Computed values

r2SCAN+rVV10 run on Sn2Sb in #141 finished: incompressibility = 58 GPa
r2SCAN meta-GGA run on BaCdPF in #129 finished: incompressibility = 53 GPa
r2SCAN meta-GGA run on Pd4SnAs in #62 finished: incompressibility = 145 GPa
r2SCAN+rVV10 run on MgBe7Te8 in #198 finished: incompressibility = 57 GPa
r2SCAN+U run on double perovskite Bi2NiMnO6 in #14 finished: incompressibility = 143 GPa
r2SCAN meta-GGA run on Ca3InN in #221 finished: incompressibility = 53 GPa
r2SCAN meta-GGA run on GaAl2BO6 in #33 finished: incompressibility = 222 GPa
r2SCAN meta-GGA run on BeSi2O5 in #13 finished: incompressibility = 79 GPa
DFT (PBEsol) run on Ta3Be2GaC in #227 finished: incompressibility = 204 GPa
r2SCAN meta-GGA run on cristobalite-type BAsO4 finished: incompressibility = 58 GPa; vs experiment: bulk modulus = 49 GPa (powder, high-pressure X-ray diffraction)
r2SCAN meta-GGA run on Ba4TiTa3O12 in #123 finished: incompressibility = 178 GPa
r2SCAN+rVV10 run on RbRhS2 in #166 finished: incompressibility = 75 GPa
r2SCAN+U run on Hf2V2O9 in #64 finished: incompressibility = 138 GPa
r2SCAN meta-GGA run on Ag3SbTe4 in #121 finished: incompressibility = 41 GPa
r2SCAN meta-GGA run on Ba2AuSn16 in #227 finished: incompressibility = 38 GPa
r2SCAN meta-GGA run on BaAgSb in P63/mmc finished: incompressibility = 43 GPa
r2SCAN meta-GGA run on Ca3La3In2 in R-3m finished: incompressibility = 33 GPa
r2SCAN+D4 run on La2GeI2 in R-3m finished: incompressibility = 21 GPa
r2SCAN+U run on GaCrVO4Br in #12 finished: incompressibility = 92 GPa
r2SCAN meta-GGA run on Cu2HgTiSe4 in #111 finished: incompressibility = 32 GPa
r2SCAN meta-GGA run on AgZnSbTe4 in #82 finished: incompressibility = 23 GPa
r2SCAN+rVV10 run on GeTe2O8 in Cc finished: incompressibility = 105 GPa
r2SCAN+U run on TiTaO4 in I41md finished: incompressibility = 225 GPa
r2SCAN+rVV10 run on In2TeSe4 in #87 finished: incompressibility = 25 GPa
r2SCAN meta-GGA run on MgHf(BO3)2 in R-3 finished: incompressibility = 152 GPa
r2SCAN meta-GGA run on La2Ti2O7 in P21 finished: incompressibility = 145 GPa
r2SCAN meta-GGA run on Bi2In3O8 in #12 finished: incompressibility = 123 GPa
r2SCAN meta-GGA run on La3AuIn2 in #164 finished: incompressibility = 54 GPa
r2SCAN+rVV10 run on In2BiTe in #123 finished: incompressibility = 51 GPa
r2SCAN+U run on Bi2FeGaO6 in #146 finished: incompressibility = 113 GPa
DFT (PBEsol) run on SrCu2Al2Si in #65 finished: incompressibility = 88 GPa
r2SCAN+rVV10 run on WC-type TaAs finished: incompressibility = 189 GPa